{"formula": "MnZn₄", "sg": "Im3̄m, cubic", "xc": "LDA (VWN)", "remark": "not the ground state", "total magnetic moment per atom [μB/atom]": 0.0}
{"formula": "MgScS₂I", "sg": "I4̄m2, tetragonal", "case": "(001) biaxial strain, ε = +0.75%", "xc": "BLYP", "mean atomic volume [Å3/atom]": 29}
{"formula": "24R-carborundum", "sg": "R3m, rhombohedral", "case": "(0001) biaxial strain, ε = -1%", "experiment": "unstrained SiC (24R, R3m): band gap = 2.73 eV (8 K, exciton energy gap)", "xc": "GFN1-xTB (tight binding)", "calculated band-gap energy [eV]": 2.1}
{"formula": "HfZrSi₂Se₈", "sg": "I4̄m2, tetragonal", "xc": "PBEsol", "mean atomic volume [Å3/atom]": 24}
{"formula": "Zn₆S₃SeTe₂", "sg": "P3m1, trigonal", "case": "(0001) biaxial strain, ε = -0.8%", "xc": "MACE-MPA-0+D3(BJ) (machine-learned potential)", "E_strained − E_unstrained [meV atom⁻¹]": 1.025, "average in-plane stress (tensile positive) [GPa]": -0.913}
{"formula": "Cd₆Te₅Se", "sg": "P31m, trigonal", "case": "(0001) biaxial strain, ε = +2.4%", "xc": "r2SCAN", "harmonic mean of the directional hole effective masses [m₀]": 0.221, "E_strained − E_unstrained [meV atom⁻¹]": 8.213, "average in-plane stress (tensile positive) [GPa]": 1.676}
{"formula": "KScSn2O6", "sg": "Pmm2", "xc": "MACE-MPA-0 (machine-learned potential)", "remark": "without LO-TO splitting", "highest optical phonon frequency at Γ [cm-1]": 696}
{"formula": "Cs₂KInI₆", "sg": "Fm3̄m, cubic", "case": "(001) biaxial strain, ε = -1.2%", "xc": "PBEsol", "electron effective mass [m₀]": 0.31}
{"formula": "W₂Se₃Te", "sg": "P3m1, trigonal", "case": "at p = 2 GPa", "xc": "rev-vdW-DF2", "calculated lowest direct band-gap energy E_dir [eV]": 1.194}
{"formula": "Ba₂SnTiO₆", "sg": "P4/mmm, tetragonal", "case": "under uniaxial strain of +1% in the [100] direction", "xc": "PET-OMat-S (machine-learned potential)", "E_strained − E_unstrained [meV atom⁻¹]": 0.885, "σ (uniaxial, tension positive) [GPa]": 2.018}
{"formula": "MgHgIn₄S₈", "sg": "F4̄3m, cubic", "case": "(110) biaxial strain, ε = +1.5%", "xc": "GLLB-SC", "harmonic mean of the directional hole effective masses [m₀]": 1.131}
{"formula": "SnGeBi4Te8", "case": "sheet, +3.6% biaxial strain in its plane", "xc": "r2SCAN", "electron effective mass [m₀]": 0.11}
{"formula": "In2AsSb", "sg": "P3m1", "experiment": "InAs0.50Sb0.50 (alloy, zinc blende, F-43m): band gap = 0.11 eV (film, 5 K, magneto-infrared transmission)", "xc": "PBEsol0", "calculated band-gap energy [eV]": 0.0}
{"formula": "HfWTi3C5", "sg": "R3m", "case": "+3% uniaxial strain along [0001], other dimensions held", "xc": "PBEsol", "mean NN distance [Å]": 2.192, "shortest C nearest-neighbour distance [Å]": 2.177, "largest C–ligand distance in the first coordination shell [Å]": 2.298}
{"formula": "CsYHgSe₃", "sg": "Cmcm, orthorhombic", "case": "(001) biaxial strain, ε = +2%", "experiment": "unstrained CsYHgSe3 (Cmcm): volume = 30.65 Å³/atom (153 K, diffraction)", "xc": "r2SCAN", "mean atomic volume [Å3/atom]": 33}
{"formula": "HfTa2MoC4", "sg": "R3m", "xc": "MACE-MPA-0 (machine-learned potential)", "isotropic shear modulus μ (Hill approximation) [GPa]": 199.9, "Hill Young's modulus E_H [GPa]": 502.4, "elastic constant C11 [GPa]": 600.8, "elastic constant C12 [GPa]": 207.1, "elastic constant C13 [GPa]": 229.5, "elastic constant C33 [GPa]": 563.1}
{"formula": "M'-LuTaO4", "sg": "P2/c", "xc": "r2SCAN", "electron effective mass [m₀]": 1.99}
{"formula": "rock salt gallium(III) phosphide", "xc": "revPBE", "DOS within ~0.2 eV of E_F [states/eV per atom]": 0.531, "⟨v_F⟩ [10⁵ m/s]": 8.078}
{"formula": "Hg₂ZnS₂Se", "sg": "P3m1, trigonal", "xc": "PET-OMAD-S (machine-learned potential)", "isotropic shear modulus μ (Hill approximation) [GPa]": 18.27, "Hill Young's modulus E_H [GPa]": 49.63, "elastic constant C11 [GPa]": 81.71, "elastic constant C12 [GPa]": 41.87, "elastic constant C13 [GPa]": 43.44, "elastic constant C33 [GPa]": 109.0}
{"formula": "HfTi₂N₃", "sg": "P3̄m1, trigonal", "xc": "MACE-MPA-0 (machine-learned potential)", "B_0 [GPa]": 255}
{"formula": "ZrTiO4", "sg": "I-4m2", "case": "+1% biaxial strain in the (001) plane", "experiment": "unstrained ZrTiO4 (alloy, Pbcn): highest zone-centre phonon = 799 cm⁻¹ (Raman spectroscopy)", "xc": "PBEsol+D3(BJ)-ATM", "remark": "without LO-TO splitting", "highest optical phonon frequency at Γ [cm-1]": 645}
{"formula": "In2Al3NSb4", "sg": "R3m", "xc": "PBEsol", "formation energy [eV atom⁻¹]": 0.1}
{"formula": "TiBiSc₂O₆", "sg": "R32, rhombohedral", "xc": "SCAN", "remark": "doubtful: it includes the strain energy of another functional's geometry", "formation energy [eV atom⁻¹]": -2.8}
{"formula": "hafnium titanate (HfTiO₄)", "sg": "I4̄m2, tetragonal", "case": "at p = 10 GPa", "xc": "SevenNet-0 (machine-learned potential)", "lowest optical-branch frequency at the BZ center (negative for an imaginary mode) [cm-1]": -73.20}
{"formula": "In₂Al₅P₇", "sg": "I4̄m2, tetragonal", "xc": "GFN1-xTB (tight binding)", "elastic constant C44 [GPa]": 39.82}
{"formula": "trigonal barium silicide", "sg": "P3̄m1, trigonal", "case": "(0001) biaxial strain, ε = -4.5%", "experiment": "unstrained BaSi2 (P-3m1): volume = 25.20 Å³/atom (diffraction)", "xc": "PBE", "mean atomic volume [Å3/atom]": 24}
{"formula": "MoSeTe", "case": "sheet", "xc": "PBEsol", "remark": "doubtful", "EA [eV]": 4.2}
{"formula": "SrMgBr₄", "sg": "R3̄m, rhombohedral", "xc": "PET-MAD-S 1.6 (machine-learned potential)", "elastic constant C11 [GPa]": 30.45, "elastic constant C12 [GPa]": 34.68, "elastic constant C13 [GPa]": 28.33, "elastic constant C33 [GPa]": 42.83, "elastic constant C44 [GPa]": 20.69}
{"formula": "cubic CsHgCl3", "sg": "Pm-3m", "case": "+1.5% uniaxial strain along [110]", "xc": "PBE", "E_strained − E_unstrained [meV atom⁻¹]": 0.537, "σ (uniaxial, tension positive) [GPa]": 0.375}
{"formula": "PbFCl-type zirconium oxide sulfide", "case": "under uniaxial strain of +1% in the [110] direction", "xc": "PW91", "electron effective mass [m₀]": 0.42}
{"formula": "Y₃C₂Br", "sg": "P3̄m1, trigonal", "case": "(0001) biaxial strain, ε = +1.5%", "xc": "LDA", "lowest optical-branch frequency at the BZ center (negative for an imaginary mode) [cm-1]": -128.3}
{"formula": "caesium antimony iodide (Cs₃Sb₂I₉)", "sg": "P3̄m1, trigonal", "experiment": "volume = 45.73 Å³/atom (diffraction)", "xc": "PBE", "mean atomic volume [Å3/atom]": 49}